Computed values

Crystal	Symmetry	System	Theory	Result	experiment
Ga2AlN3	Cm	-	PBE+D3(BJ)	calculated smallest valence-to-conduction band gap at the same k-point 2.687 eV	Ga2AlN3 (alloy, P63mc): band gap = 4.09 eV (film, photoluminescence peak)
tin	Pm-3m	-	DFT (PBE)	average volume per atom 29.2 A^3/atom	Sn (I41/amd): volume = 27.05 Å³/atom (diffraction)
SrHfBi2Sb2	Aem2	+3% biaxial strain in the (100) plane	DFT (PBEsol)	average volume per atom 30.1 A^3/atom	-
ZrTi4N5	I4/m	-	AM05	density of electronic states g(E) within roughly 0.2 eV on either side of the Fermi level 0.401 states/eV per atom	-